Simulation summary

1. tetragonal MnGa2O2F4 (space group P42/mnm): HSE06 highest Γ-point phonon frequency without LO–TO splitting (HSE06) 757 cm⁻¹, maximum IR mode intensity calculated with HSE06 972 km/mol per formula unit, volume-normalised total infrared band strength at the HSE06 level 35.29 km/mol per Å³, HSE06 intensity of the strongest IR band as a share of the total IR intensity 27 %, strongest IR-active phonon frequency from the HSE06 hybrid functional 604 cm⁻¹
2. triclinic Li5Ni3Ti2O10 (space group P-1): HSE06 highest Γ-point phonon frequency without LO–TO splitting (HSE06) 708 cm⁻¹, Raman scattering efficiency of the strongest peak above 50 cm⁻¹ (HSE06) 3618.1 10⁻⁹ per cm and steradian, total Raman dS/dΩ (HSE06, non-LO modes with ω > 50 cm⁻¹) 8300.2 10⁻⁹ per cm and steradian, integrated intensity of the strongest Raman mode normalized to the total spectral area, calculated with HSE06 44 %, HSE06 Raman shift of the most intense line 552 cm⁻¹
3. rhombohedral BaCoF6 (space group R-3m): HSE06 highest Γ-point phonon frequency without LO–TO splitting (HSE06) 631 cm⁻¹, Raman scattering efficiency of the strongest peak above 50 cm⁻¹ (HSE06) 180.9 10⁻⁹ per cm and steradian, total Raman dS/dΩ (HSE06, non-LO modes with ω > 50 cm⁻¹) 382.2 10⁻⁹ per cm and steradian, integrated intensity of the strongest Raman mode normalized to the total spectral area, calculated with HSE06 47 %, HSE06 Raman shift of the most intense line 612 cm⁻¹
4. GeV2O7 (space group Pa-3): HSE06 highest Γ-point phonon frequency without LO–TO splitting (HSE06) 1103 cm⁻¹, maximum IR mode intensity calculated with HSE06 7166 km/mol per formula unit, volume-normalised total infrared band strength at the HSE06 level 98.27 km/mol per Å³, HSE06 intensity of the strongest IR band as a share of the total IR intensity 50 %, strongest IR-active phonon frequency from the HSE06 hybrid functional 907 cm⁻¹
5. BaCu2O4 (space group Cmmm): HSE06 highest Γ-point phonon frequency without LO–TO splitting (HSE06) 706 cm⁻¹, maximum IR mode intensity calculated with HSE06 2428 km/mol per formula unit, volume-normalised total infrared band strength at the HSE06 level 30.89 km/mol per Å³, HSE06 intensity of the strongest IR band as a share of the total IR intensity 71 %, strongest IR-active phonon frequency from the HSE06 hybrid functional 632 cm⁻¹
6. calcite-type CrBO3: HSE06 highest Γ-point phonon frequency without LO–TO splitting (HSE06) 1283 cm⁻¹, Raman scattering efficiency of the strongest peak above 50 cm⁻¹ (HSE06) 113.8 10⁻⁹ per cm and steradian, total Raman dS/dΩ (HSE06, non-LO modes with ω > 50 cm⁻¹) 157.8 10⁻⁹ per cm and steradian, integrated intensity of the strongest Raman mode normalized to the total spectral area, calculated with HSE06 72 %, HSE06 Raman shift of the most intense line 1283 cm⁻¹
7. ilmenite-type TiSnO3: HSE06+D3 highest Γ-point phonon frequency without LO–TO splitting (HSE06) 730 cm⁻¹, HSE06 intensity of the strongest IR band as a share of the total IR intensity 34 %, maximum IR mode intensity calculated with HSE06 2679 km/mol per formula unit, volume-normalised total infrared band strength at the HSE06 level 106.44 km/mol per Å³ [measured: highest zone-centre phonon = 706 cm⁻¹ (powder, 300 K, Raman)]
8. tetragonal RbAg2AsS4 (space group I-42m): HSE06 highest Γ-point phonon frequency without LO–TO splitting (HSE06) 414 cm⁻¹, dS/dΩ of the strongest Raman line within 150–450 cm⁻¹ (HSE06) 2134.1 10⁻⁹ per cm and steradian, HSE06 Raman efficiency summed over all non-longitudinal modes between 150 and 450 cm⁻¹ 4318.9 10⁻⁹ per cm and steradian, Raman area ratio A_peak/A_total (strongest peak within 150–450 cm⁻¹ over full spectrum, HSE06) 46 %, HSE06 phonon frequency ω of the strongest Raman-active mode with 150 < ω < 450 cm⁻¹ 385 cm⁻¹